Simulation summary

hexagonal MoTe2 by HSE06@PBE => calculated lowest direct band-gap energy E_dir 1.407 eV [experiment: smallest direct gap = 1.06 eV (roughly, as the A exciton's energy, at an unstated temperature, by spectroscopic ellipsometry, on exfoliated multilayer flakes)]